LiPbN in P4₂/mmc, #131 was studied in PBE, where its B0 equals 59 GPa. In5NAs4 in I-4m2 was studied in PBEsol, where its cell volume per atom equals 25.1 Å^3/atom. MgCd₂GeO₄ in P3m1, #156 was studied in r2SCAN, where its DOS within ~0.2 eV of EF equals 0.108 states/eV per atom. Within MACE-MPA-0 (machine-learned potential), Cs₃RbClI₃ in R3̄m, #166 is found to have a cell volume per atom of 46.4 Å^3/atom. RbBe2BO3F2 in R32 (-3.6% biaxial strain in the (0001) plane) was studied in PBEsol, where its cell volume per atom equals 12.2 Å^3/atom. Experiment gives unstrained RbBe2BO3F2 (R32) a volume of 12.53 Å³/atom (293 K, diffraction). Within LAK, MnFePd3Ni3 in Pmm2 is found to have a DOS within ~0.2 eV of EF of 0.436 states/eV per atom, an electron spin polarization in an energy window around EF of -45.12 % and a maximum local spin moment of 3.897 μ_B. ordered Ge₀.₁₂₅Si₀.₈₇₅ in R3m, #160 ([0001] axis strained uniaxially by +3%) was studied in PBEsol, where its lattice constant a equals 3.843 Å, its c-axis length equals 38.94 Å, its ρ equals 2.692 g/cm³, its mean nearest-neighbour distance equals 2.372 Å, its shortest Si nearest-neighbour distance equals 2.366 Å and its longest Si bond length in the first coordination shell equals 2.446 Å. BaTl2 in P63/mmc was studied in PBE+D3(BJ), where its cell volume per atom equals 33.8 Å^3/atom.